First-principles data

* MoWIr₂Co₄ (Amm2, orthorhombic): mBEEF (remark: doubtful: it includes the strain energy of another functional's geometry) formation energy -0.13 eV atom⁻¹
* BePb3S2Se2 (R3m): DFT-PBEsol orientationally averaged effective hole mass (harmonic average) 0.568 m_0
* VCrMo₂C₂N₂ (P3̄m1, trigonal): MACE-MPA-0 (machine-learned potential) bulk modulus 391 GPa
* Sr₂In₂S₅ (Ima2, orthorhombic): DFT-HSE06 calculated band gap 1.38 eV
* NaC9H7O7 (P-1), -0.5% uniaxial strain along [001]: r2SCAN+D3(BJ) volume 9.7 A^3/atom; vs experiment: unstrained NaC9H7O7 (P-1): volume 10.08 Å³/atom (296 K, diffraction)
* PtZn₈ (I4/mmm, tetragonal), on the lattice of PtPd8: DFT-r2SCAN average nearest-neighbor distance 2.751 angstrom, ⟨d⟩ from the Zn site to its 12 NNs 2.770 angstrom
* FeRhPd₂ (P4/mmm, tetragonal): PET-OMat-S (machine-learned potential) lowest q = 0 optical phonon frequency ν_opt (minus sign if imaginary) 133.8 cm-1
* β-PbO (Pbcm, orthorhombic), at 1 GPa: HSE06+D3 calculated band gap 2.99 eV; vs experiment: PbO (β-PbO massicot, orthorhombic, Pbcm) at ambient pressure: band gap 2.7 eV
* SrPbHgO₂Cl₂ (Cm, monoclinic): MACE-MPA-0 (machine-learned potential) volume 23.1 A^3/atom
* VNi₂Si (P2₁/m, monoclinic): DFT-PBEsol R at 589 nm 59.91 %, refractive index at 589 nm 3.491, k (589 nm) 3.829, refractive index at 193 nm 1.878, k (193 nm) 2.013
* MoPt3 (Pm-3m): PBEsol+SOC net spin moment 0.38 μB/atom
* 1T-TiS₂ (P3̄m1, trigonal), -1% uniaxial strain along [0001]: r2SCAN+D3(BJ) average lateral strain 0.060 %
* Li2GeO3 (Cc): DFT-r2SCAN calculated band gap 4.16 eV; vs experiment: Li2GeO3 (Cmc21): optical gap 6.0 eV
* TiMnTe₄ (P3̄m1, trigonal), -1.5% biaxial strain in the (0001) plane: vdW-DF-cx DOS near E_F (about ±0.2 eV) 0.640 states/eV per atom, spin polarization near the Fermi level -7.65 %, largest local spin magnetic moment μ_spin 2.869 μ_B
* Ir4NiCu (P3m1): DFT (LDA) volume 13.0 A^3/atom
* Sc₄RhCo₂Cd (R3̄m, rhombohedral): DFT-HSE06 DOS near E_F (about ±0.2 eV) 0.471 states/eV per atom, spin polarization near the Fermi level 6.69 %, largest local spin magnetic moment μ_spin 1.853 μ_B
* BaPtBiO₆ (P3̄1m, trigonal): SevenNet-l3i5 (machine-learned potential) polycrystalline transverse sound velocity 2.117 km/s, elastic Debye temperature θ_D 275.1 K
* AuSn₂Bi (P4/mmm, tetragonal): PET-OMat-S (machine-learned potential) Hill-averaged shear modulus G_H 11.27 GPa, polycrystalline Young's modulus (Hill) 31.66 GPa, energy relative to the P21/m phase 16.47 meV atom⁻¹, Hill-averaged Poisson ratio 0.405, polycrystalline P-wave velocity 2.619 km/s, polycrystalline transverse sound velocity 1.048 km/s
* KClF₆ (R3̄m, rhombohedral): BLYP+D3 (remark: without LO-TO splitting) top zone-centre optical mode 621 cm-1
* Zr4W (I4/m): PET-OMat-S (machine-learned potential) lowest q = 0 optical phonon frequency ν_opt (minus sign if imaginary) 68.64 cm-1
* Ni₅Sn₂ (P4/mmm, tetragonal): DFT-r2SCAN bulk modulus 157 GPa
* orthorhombic MnCoSi, -2% uniaxial strain along [010]: DFT-PBEsol DOS near E_F (about ±0.4 eV) 0.753 states/eV per atom, spin polarization near the Fermi level -16.80 %, largest local spin magnetic moment μ_spin 2.695 μ_B, ΔE vs. the undeformed cell 2.866 meV atom⁻¹, axial stress under uniaxial loading (tensile positive) -3.636 GPa; vs experiment: unstrained MnCoSi (Pnma): ordered moment 2.6 μB (for Mn, at 4.2 K, by neutron diffraction)
* Al₃SiCP₂N (Pm, monoclinic), Pm order with 46% unlike pairs: DFT-r2SCAN calculated band gap 0.32 eV
* CuPS₃ (P4₂/mnm, tetragonal): GAM calculated band gap 1.52 eV; vs experiment: band gap 2.2 eV (298 K, UV-vis diffuse reflectance)